Computed values

We ran r2SCAN+rVV10 on diamond-cubic Ge (space group Fd-3m) and found that its volume is 22.8 A^3/atom. As measured, it has a volume of 22.64 Å³/atom (298 K, diffraction).
When PtNiSi2 (space group Pmn21) (+3% uniaxial strain along [010]) is calculated with PBE, the volume is 14.0 A^3/atom.
When LaTiNO₂ (space group Pmma, #51) is calculated with r2SCAN, the volume is 12.3 A^3/atom.
When B₂NSb (space group P3m1, #156) is calculated with SevenNet-0 (machine-learned potential) (remark: doubtful: it relaxed to a cell whose proportions differ from the given one's by over 8%), the volume is 11.3 A^3/atom.
When Au2CdSiSe4 (space group I-4) is calculated with PBEsol, the volume is 24.8 A^3/atom.
We ran PBE on HfWO₅ (space group I4mm, #107) and found that its volume is 19.2 A^3/atom.
We ran SevenNet-l3i5 (machine-learned potential) on Mn₂HfTiO₆ (space group R3, #146) (+1% biaxial strain in the (0001) plane) and found that its volume is 11.8 A^3/atom.
When TiMg (space group P4/mmm) is calculated with PBEsol, the volume is 18.8 A^3/atom.
We ran PBEsol on CrTaO4 (space group I41md) (no spin) and found that its volume is 10.3 A^3/atom.
When rutile SnO2 (space group P42/mnm) (+2% biaxial strain in the (001) plane) is calculated with PBEsol, the volume is 12.5 A^3/atom. Experimentally, unstrained SnO2 (P42/mnm) has a volume of 11.97 Å³/atom (diffraction).
When TiO₂ (titania) (space group P4₁2₁2, #92) (at 6 GPa) is calculated with LDA, the volume is 10.7 A^3/atom. In the lab, TiO2 (P42/mnm) at ambient pressure shows a volume of 10.40 Å³/atom (diffraction).
When In₄SbAs₃ (space group P3m1, #156) (+1.6% biaxial strain in the (0001) plane) is calculated with PBE, the volume is 32.4 A^3/atom.